Calculated properties

GaAsS3Se (P1), neutral interstitial He atom, supercell size: 36 atoms | HSE12 | calculated widest DOS gap near the Fermi level E_F: 2.840 eV | calculated ε(lowest unoccupied) − ε(highest occupied): 2.840 eV
TiHf2SiC4 (P3m1), Ti-site Sc, substitution level 1/4 | MS-B86bl | calculated widest DOS gap near the Fermi level E_F: 0.721 eV | calculated ε(lowest unoccupied) − ε(highest occupied): 0.000 eV
Sr3MnN3 (Cmcm), Cd substituting for Mn, 1 in 4 | PBEsol+DMFT | largest long-lived d-shell local moment in the paramagnetic state: 1.961 μ_B | maximum short-time (τ = 0) d-shell moment: 2.418 μ_B
Sn3Si5C6Ge2 (R3m), C-site N (site 3 of 6), 16.7% N doping | r2SCAN+SOC | electronic DOS in a window of about ±0.4 eV centered on the Fermi energy: 0.202 states/eV per atom
Ga2Mn2Si(0001) surface (P-3m1), 14.9-Å-thick slab | DFT (PBEsol) | electronic DOS in a window of about ±0.2 eV centered on the Fermi energy: 0.614 states/eV per atom | spin polarization near E_F: 17.82 % | largest local spin magnetic moment μ_spin: 2.712 μ_B
3R-WS2 (R3m), sheet, 2 layers | DFT-LDA (remark: doubtful) | electron affinity χ: 4.21 eV
potassium copper fluoride (Pm-3m), neutral interstitial H atom, supercell size: 40 atoms | r2SCAN meta-GGA | electronic DOS in a window of about ±0.4 eV centered on the Fermi energy: 0.351 states/eV per atom
Au4LaBa3 (P4/mmm), neutral La-on-Ba antisite (8-fold site), 32-atom supercell, elemental reference states | MS1 (remark: doubtful: it includes the strain energy of another functional's geometry) | formation energy E_f: -0.21 eV
ZnPtSr(100) surface (P4/nmm), 10.8-Å-thick slab | r2SCAN meta-GGA | electronic DOS in a window of about ±0.2 eV centered on the Fermi energy: 0.345 states/eV per atom
ZrGeSeTe3 (Cmc2_1), sheet, 2-layer slab | DFT-LDA | average electron effective mass: 0.41 m₀
FeCoNi2 (P-3m1), (11-20) surface, 4.9 Å film | r2SCAN+rVV10 (remark: doubtful: it includes the strain energy of another functional's geometry) | γ_surf: 2.79 J m⁻²
TaZrO4(001) surface (P2_1/c), 5.3-Å-thick slab | r2SCAN meta-GGA | calculated band gap: 0.00 eV
In3Ti4(0001) surface (P6_3/m), 11.8-Å-thick slab | r2SCAN+D3(BJ)-ATM | electronic DOS in a window of about ±0.2 eV centered on the Fermi energy: 1.151 states/eV per atom
LaRhGa (P4/nmm), (100) surface, 8.6 Å film | PBEsol+DMFT | largest long-lived d-shell local moment in the paramagnetic state: 0.041 μ_B | maximum short-time (τ = 0) d-shell moment: 1.203 μ_B | quasi-particle mass in units of the bare band mass: 1.024
Ga4ZnMg5 (P4/mmm), neutral Ga vacancy defect (site 2 of 2), 40-atom supercell, elemental reference states | HSE06 hybrid DFT (remark: doubtful: it includes the strain energy of another functional's geometry) | formation energy E_f: 0.18 eV
Hf4ZnAlN2 (P-6m2), (11-20) surface, 4.8 Å film | DFT (PBEsol) | E_vac − E_F: 3.63 eV
TiS2 (C2/m), sheet, 1 layer | HSE06+D3(BJ) | calculated min. direct gap: 1.177 eV
NbZr4HfN6 (P3m1), N-site C (site 5 of 6), substitution level 1/18 | DFT (PBEsol) (remark: doubtful) | energy of substitution: 1.28 eV
GaTaO4 (C2/m), (100) surface, 6.0 Å film | r2SCAN meta-GGA | calculated band gap: 1.98 eV; vs expt.: bulk GaTaO4 (P2/c): band gap 4.61 eV (powder, diffuse reflectance)
InBiNa2Se4 (P2/m) | DFT (PBEsol) | formation energy from the elements: -0.75 eV/atom
SnCuBaSb(100) surface (Cmcm), 11.8-Å-thick slab | HSE06 hybrid DFT (remark: doubtful: it includes the strain energy of another functional's geometry) | γ_surf: 0.70 J m⁻²
Mo2Nb (I4/mmm) | optPBE-vdW | Debye temperature (elastic): 414.4 K
AgPdV (C2/c) | WC | electronic DOS in a window of about ±0.4 eV centered on the Fermi energy: 0.854 states/eV per atom
Hf5N4(10-11) surface (R-3m), 5.5-Å-thick slab | DFT (PBEsol) (remark: doubtful: the cells may differ in a second way, such as a distortion that only some of them made, so their differences needn't come from the stated change) | electronic DOS in a window of about ±0.2 eV centered on the Fermi energy: 0.660 states/eV per atom